Computed values

| crystal | space group | theory | V/N [Å^3/atom] | lab value |
|---|---|---|---|---|
| MoPd5CuAg intermetallic | Fmm2 | r2SCAN meta-GGA | 15 | - |
| Ni2Cu intermetallic | C2/c | MACE-MPA-0 (machine-learned potential) | 11 | - |
| SnTaO3 | C2 | DFT (PBEsol) | 17 | SnTaO3 (Pm-3m): volume 11.68 Å³/atom (diffraction) |
| ZrTi3Fe2As3 (zirconium titanium iron arsenide) | Amm2 | PET-OMat-S (machine-learned potential) | 15 | - |